crystal & symmetry & case & method & remark & result & lab value \\
\hline
Sc$_{2}$Al$_{2}$GaN$_{5}$ (scandium aluminum gallium nitride) & No. 166 & - & r2SCAN+rVV10 & - & atomic volume 9.7 Å³ per atom & - \\
ScTaC$_{2}$ (scandium tantalum carbide) & No. 59 & -3% strain along [100], no Poisson relaxation & r²SCAN & - & average nearest-neighbour interatomic distance 2.201 Å; smallest first-neighbour distance of scandium 2.266 Å; largest Sc–ligand distance in the first coordination shell 2.316 Å & - \\
ZrCrP & Pnma & - & GGA-PBEsol & - & atomic volume 14.4 Å³ per atom & - \\
LaIr$_{2}$SnSi (lanthanum iridium tin silicide) & No. 107 & same cell size and shape as LaIr$_{2}$GeSi & AM05 & - & calculated bandgap 0.00 eV & - \\
V$_{2}$MnPd$_{9}$ intermetallic & No. 123 & same cell size and shape as Nb$_{2}$MnPd$_{9}$ & LDA & - & net spin moment 0.47 μ_B/atom & - \\
ScZnAlSn intermetallic & No. 47 & - & HSE & - & lowest optical phonon frequency at Γ (imaginary shown as negative) 98.77 cm^-1 & - \\
Si$_{4}$H$_{8}$N$_{2}$S$_{2}$ & No. 15 & - & GLLB-SC & - & effective mass of electrons 1.33 m_e & - \\
Mn$_{3}$Pd$_{7}$ intermetallic & No. 12 & spin polarisation off & LDA & - & calculated bandgap 0.00 eV & - \\
SiH$_{8}$ & No. 119 & at 1 gigapascals & G0W0+BSE & - & E$_{B}$ of the lowest-lying direct exciton 2.133 eV; lowest dipole-allowed exciton energy 9.097 eV; RI at 589 nm (incl. excitons) 1.543 & - \\
TiRhCoGe (titanium rhodium cobalt germanide) & No. 160 & (0001)-plane biaxial strain: +0.8% & HSE & - & net spin moment 0.00 μ_B/atom & - \\
CsAlAsH & No. 156 & (0001)-plane biaxial strain: +2.4% & LDA & - & hole effective mass (harmonic mean over directions) 1.427 m_e; elastic strain energy 7.116 meV per atom; direction-averaged in-plane stress σ$_{ip}$ (positive for tension) 2.098 GPa & - \\
Mg3Sn5 & Pmmm & - & r²SCAN & - & ΔH$_{f}$ 0.01 eV per atom & - \\
B-Ta$_{2}$O$_{5}$ & No. 15 & -1.5% [100] uniaxial strain & evGW@r2SCAN & - & calculated minimum vertical band gap 5.606 eV & unstrained Ta2O5 (Amm2): band gap 4.0 eV (powder, diffuse reflectance) \\
ZnNi$_{2}$Br$_{6}$ (zinc nickel bromide) & No. 162 & same cell size and shape as CdNi$_{2}$Br$_{6}$ & r2SCAN+rVV10 & doubtful & effective mass of electrons 1.87 m_e & - \\
MgZnSn$_{2}$P$_{4}$O$_{16}$ & No. 12 & (001)-plane biaxial strain: +1.5% & r²SCAN & - & largest O–ligand distance in the first coordination shell 1.571 Å; lattice strain Δd/d$_{0}$ of the (001) planes -0.596 % & - \\
Nb$_{3}$RuMo$_{4}$ intermetallic & No. 123 & - & GGA-PBEsol & - & electronic density of states near the Fermi level (within about 0.2 eV) 0.895 states/eV per atom; shear modulus (VRH average) 78.83 GPa; isotropic Young's modulus in the Voigt–Reuss–Hill (VRH) scheme 213.6 GPa; C$_{11}$ 357.6 GPa; C$_{12}$ 198.7 GPa; C$_{13}$ 177.6 GPa & - \\
C$_{16}$H$_{12}$N$_{8}$O$_{2}$ & No. 2 & - & PET-OMat-S+D3(BJ) (machine-learned potential) & - & atomic volume 9.7 Å³ per atom & - \\
β-RbCuC$_{2}$ & - & - & HSE & - & compression modulus 30 GPa & - \\
Cs2NiBi2 & Cmcm & - & PET-OMat-S (machine-learned potential) & - & lowest optical phonon frequency at Γ (imaginary shown as negative) 21.65 cm^-1 & - \\
Nb2SeS & Pmm2 & Pmm2 order with 50% unlike pairs & PBEsol+DMFT & - & max. long-lived d moment (PM state) 0.115 Bohr magnetons; highest instantaneous on-site magnetic moment of the d electrons 1.729 Bohr magnetons; quasiparticle mass enhancement factor m*/m$_{b}$ 1.123 & - \\
RhCoNi$_{2}$Al$_{4}$ intermetallic & No. 38 & - & GGA-PBEsol & - & ΔH$_{f}$ -0.75 eV per atom & - \\
NiLi$_{6}$ intermetallic & No. 166 & - & SCAN+rVV10 & - & electronic density of states near the Fermi level (within about 0.2 eV) 0.423 states/eV per atom & - \\
RuSb$_{4}$ (ruthenium antimonide) & No. 20 & - & LDA & without LO-TO splitting & ω$_{max}$(Γ) 236 cm^-1 & - \\
Pt$_{4}$Zn$_{3}$Al intermetallic & No. 139 & - & r2SCAN+SOC & - & electronic density of states near the Fermi level (within about 0.2 eV) 0.202 states/eV per atom & - \\